DFT results

orthorhombic Sr2Mn3Ge5 (Ibam, orthorhombic); DFT-PBE; length of lattice vector a: 10.32 Å; lattice constant b: 12.63 Å; unit-cell parameter c: 6.119 Å
trigonal Bi3Te2S (P-3m1, trigonal); PBE+D3(BJ); length of lattice vector a: 4.318 Å; unit-cell parameter c: 23.24 Å; ρ: 8.089 g/cm^3; mean distance to the closest neighbouring atom: 2.992 Å [measured: a = 4.316, c = 23.43 Å (X-ray diffraction), density = 8.13 g/cm³ (sulphotsumoite, calculated from cell, X-ray)]
monoclinic YGaSc2In2N6 (C2, monoclinic), P = 2 GPa; DFT-PBE; length of lattice vector a: 5.591 Å; lattice constant b: 9.916 Å; unit-cell parameter c: 5.579 Å; ρ: 6.337 g/cm^3; mean distance to the closest neighbouring atom: 2.193 Å; average nearest-neighbor distance at the 6-coordinate In site: 2.337 Å
orthorhombic ordered Ge0.5Si0.5O2 (Cmmm, orthorhombic); DFT-PBE; length of lattice vector a: 6.126 Å; lattice constant b: 6.202 Å; unit-cell parameter c: 2.801 Å; ρ: 5.141 g/cm^3; mean distance to the closest neighbouring atom: 1.823 Å; minimum distance from Ge to its nearest neighbors: 1.872 Å
rhombohedral RuCo4Si10 (R-3m, rhombohedral), uniaxial strain ∥ [0001]: +3%; DFT-PBE; length of lattice vector a: 3.748 Å; unit-cell parameter c: 49.60 Å; ρ: 5.098 g/cm^3; mean distance to the closest neighbouring atom: 2.324 Å; minimum distance from Ru to its nearest neighbors: 2.468 Å; d_max from Ru to its first coordination shell: 2.612 Å
monoclinic SrFeInF7 (C2/c, monoclinic); PBE+U; length of lattice vector a: 9.623 Å; lattice constant b: 9.627 Å; unit-cell parameter c: 7.719 Å; lattice angle β of the conventional cell: 128.1 degrees
PdNi3Ge2Si2 (Pm), +2.4% biaxial strain in the (100) plane; DFT-PBEsol; length of lattice vector a: 5.217 Å; lattice constant b: 3.491 Å; unit-cell parameter c: 5.953 Å; ρ: 7.412 g/cm^3; mean distance to the closest neighbouring atom: 2.338 Å; minimum distance from Si to its nearest neighbors: 2.301 Å
face-centered cubic Pt; DFT-r2SCAN; length of lattice vector a: 3.943 Å; ρ: 21.13 g/cm^3; mean distance to the closest neighbouring atom: 2.788 Å; d_min(Pt–any atom): 2.788 Å [measured: a = 3.924 Å (cubic), density = 21.5 g/cm³ (native platinum)]
hcp Co (P63/mmc), -2% biaxial strain in the (0001) plane; DFT-PBEsol; length of lattice vector a: 2.405 Å; unit-cell parameter c: 4.006 Å; ρ: 9.752 g/cm^3; mean distance to the closest neighbouring atom: 2.405 Å; minimum distance from Co to its nearest neighbors: 2.405 Å; d_max from Co to its first coordination shell: 2.437 Å [measured: unstrained Co (P63/mmc): density = 8.71 g/cm³ (printed as specific gravity); unstrained Co (hexagonal, P63/mmc): a = 2.507, c = 4.069 Å]
tetragonal Sn2Al (I4/mmm, tetragonal); DFT-PBE; length of lattice vector a: 3.394 Å; unit-cell parameter c: 12.70 Å; ρ: 6.002 g/cm^3; mean distance to the closest neighbouring atom: 3.061 Å; minimum distance from Sn to its nearest neighbors: 3.061 Å; d_max from Sn to its first coordination shell: 3.061 Å
cubic perovskite NdCoO3 (Pm-3m); DFT-PBE; length of lattice vector a: 3.789 Å; ρ: 7.667 g/cm^3; mean distance to the closest neighbouring atom: 2.052 Å [measured: a = 3.777 Å (perovskite); NdCoO3 (perovskite, Pnma): density = 7.738 g/cm³ (from unit-cell volume)]
trigonal HgTe (P3221, trigonal), -2% (0001) biaxial strain; DFT-PBE; length of lattice vector a: 4.660 Å; unit-cell parameter c: 10.54 Å; ρ: 8.249 g/cm^3; mean distance to the closest neighbouring atom: 2.749 Å; minimum distance from Hg to its nearest neighbors: 2.749 Å; d_max from Hg to its first coordination shell: 2.749 Å [measured: unstrained HgTe (coloradoite, F-43m): density = 8.04 g/cm³]
orthorhombic TmCoB4 (Pbam, orthorhombic); DFT-PBE; length of lattice vector a: 5.856 Å; lattice constant b: 11.34 Å; unit-cell parameter c: 3.341 Å
Ga3PAsSb (Imm2), +1.2% uniaxial strain along [001]; DFT-PBEsol; length of lattice vector a: 4.045 Å; lattice constant b: 4.046 Å; unit-cell parameter c: 17.38 Å; ρ: 5.100 g/cm^3; mean distance to the closest neighbouring atom: 2.459 Å; minimum distance from Sb to its nearest neighbors: 2.593 Å
hexagonal ordered Ta0.5Nb0.5C (P-6m2, hexagonal); DFT-PBEsol; length of lattice vector a: 3.026 Å; unit-cell parameter c: 5.712 Å; ρ: 10.92 g/cm^3; mean distance to the closest neighbouring atom: 2.254 Å; minimum distance from C to its nearest neighbors: 2.252 Å; d_max from C to its first coordination shell: 2.261 Å
orthorhombic ordered In0.75Ga0.25P (Pmm2, orthorhombic), -1.5% (001) biaxial strain; DFT-PBEsol; length of lattice vector a: 4.012 Å; lattice constant b: 8.041 Å; unit-cell parameter c: 5.857 Å; ρ: 4.728 g/cm^3; mean distance to the closest neighbouring atom: 2.440 Å; minimum distance from In to its nearest neighbors: 2.516 Å
trigonal HfNbAlC (P-3m1, trigonal), uniaxial strain ∥ [0001]: +3%; DFT-r2SCAN; length of lattice vector a: 3.164 Å; unit-cell parameter c: 14.54 Å; ρ: 8.178 g/cm^3; mean distance to the closest neighbouring atom: 2.398 Å; minimum distance from Hf to its nearest neighbors: 2.235 Å; d_max from Hf to its first coordination shell: 2.235 Å
rhombohedral ordered Sn0.3Ge0.7 (R3m, rhombohedral), +2.25% (0001) biaxial strain; DFT-PBE; length of lattice vector a: 4.348 Å; unit-cell parameter c: 52.38 Å; ρ: 5.022 g/cm^3; mean distance to the closest neighbouring atom: 2.592 Å; minimum distance from Sn to its nearest neighbors: 2.673 Å; d_max from Sn to its first coordination shell: 2.798 Å
rhombohedral Ga8P3NAs4 (R3m, rhombohedral); DFT-PBEsol; length of lattice vector a: 7.681 Å; unit-cell parameter c: 18.87 Å; ρ: 4.982 g/cm^3; mean distance to the closest neighbouring atom: 2.263 Å; minimum distance from As to its nearest neighbors: 2.377 Å; d_max from As to its first coordination shell: 2.475 Å
tetragonal Ni3Hg2Ga (P4/mmm, tetragonal); DFT-PBE; length of lattice vector a: 2.986 Å; unit-cell parameter c: 9.892 Å; ρ: 12.18 g/cm^3; mean distance to the closest neighbouring atom: 2.620 Å; minimum distance from Ga to its nearest neighbors: 2.495 Å; d_max from Ga to its first coordination shell: 2.495 Å
rhombohedral Li2Mg2CO (R3m, rhombohedral), P = 6 GPa; DFT-PBEsol; length of lattice vector a: 3.597 Å; unit-cell parameter c: 16.95 Å; ρ: 2.373 g/cm^3; mean distance to the closest neighbouring atom: 2.107 Å; minimum distance from C to its nearest neighbors: 2.014 Å; d_max from C to its first coordination shell: 2.161 Å
tetragonal SnMgO2 (P4mm, tetragonal), P = 6 GPa; r2SCAN+D3(BJ); length of lattice vector a: 3.757 Å; unit-cell parameter c: 4.142 Å; ρ: 4.971 g/cm^3; mean distance to the closest neighbouring atom: 2.017 Å; minimum distance from Mg to its nearest neighbors: 1.971 Å; d_max from Mg to its first coordination shell: 1.971 Å
delta2-MoN, uniaxial strain ∥ [0001]: -1.2%; DFT-PBE; length of lattice vector a: 2.867 Å; unit-cell parameter c: 5.605 Å; ρ: 9.151 g/cm^3; mean distance to the closest neighbouring atom: 2.169 Å; minimum distance from Mo to its nearest neighbors: 2.169 Å; d_max from Mo to its first coordination shell: 2.169 Å [measured: unstrained MoN (hexagonal): density = 9.2 g/cm³ (298 K)]
orthorhombic YAl2N3 (Cmc21, orthorhombic); DFT-PBEsol; length of lattice vector a: 10.13 Å; lattice constant b: 5.755 Å; unit-cell parameter c: 5.104 Å; ρ: 4.126 g/cm^3; mean distance to the closest neighbouring atom: 1.950 Å
rhombohedral ordered ZnSe0.25Te0.75 (R3m, rhombohedral), uniaxial strain ∥ [0001]: -0.75%; DFT-PBE; length of lattice vector a: 4.306 Å; unit-cell parameter c: 41.72 Å; ρ: 5.379 g/cm^3; mean distance to the closest neighbouring atom: 2.598 Å; minimum distance from Zn to its nearest neighbors: 2.479 Å; d_max from Zn to its first coordination shell: 2.666 Å
chalcopyrite CuGaSe2, -0.75% (001) biaxial strain; DFT (LDA); length of lattice vector a: 5.482 Å; unit-cell parameter c: 11.10 Å; ρ: 5.798 g/cm^3; mean distance to the closest neighbouring atom: 2.368 Å; minimum distance from Se to its nearest neighbors: 2.351 Å; d_max from Se to its first coordination shell: 2.417 Å [measured: unstrained CuGaSe2 (I-42d): a = 5.6 Å (experimental value quoted from Hahn et al.); unstrained CuGaSe2 (chalcopyrite, I-42d): density = 5.56 g/cm³]
trigonal ordered Ga0.25Al0.75N (P3m1, trigonal); DFT-PBEsol; length of lattice vector a: 3.130 Å; unit-cell parameter c: 10.08 Å; ρ: 4.013 g/cm^3; mean distance to the closest neighbouring atom: 1.902 Å; minimum distance from Ga to its nearest neighbors: 1.925 Å; d_max from Ga to its first coordination shell: 1.964 Å
monoclinic ordered Sn0.875Ge0.125O (Cm, monoclinic); rev-vdW-DF2; length of lattice vector a: 5.091 Å; lattice constant b: 4.612 Å; unit-cell parameter c: 23.98 Å; ρ: 6.085 g/cm^3; mean distance to the closest neighbouring atom: 2.122 Å; lattice angle β of the conventional cell: 90.72 degrees
trigonal In3AlGa2N6 (P31m, trigonal); DFT (LDA); length of lattice vector a: 5.723 Å; unit-cell parameter c: 5.432 Å; ρ: 6.411 g/cm^3; mean distance to the closest neighbouring atom: 1.952 Å
tetragonal TiSiO4 (I-4, tetragonal); DFT-PBE; length of lattice vector a: 5.621 Å; unit-cell parameter c: 7.951 Å; ρ: 1.850 g/cm^3; mean distance to the closest neighbouring atom: 1.662 Å; minimum distance from Ti to its nearest neighbors: 1.810 Å; d_max from Ti to its first coordination shell: 1.810 Å
orthorhombic ordered In0.5Ga0.5P (Pmn21, orthorhombic), uniaxial strain ∥ [100]: +2%; DFT-PBEsol; length of lattice vector a: 4.069 Å; lattice constant b: 8.018 Å; unit-cell parameter c: 5.594 Å; ρ: 4.486 g/cm^3; mean distance to the closest neighbouring atom: 2.399 Å; minimum distance from In to its nearest neighbors: 2.526 Å
monoclinic SnSi5C6 (Pm, monoclinic), +1.5% (001) biaxial strain; DFT-PBEsol; length of lattice vector a: 5.565 Å; lattice constant b: 3.209 Å; unit-cell parameter c: 7.721 Å; ρ: 3.988 g/cm^3; mean distance to the closest neighbouring atom: 1.906 Å; minimum distance from C to its nearest neighbors: 1.850 Å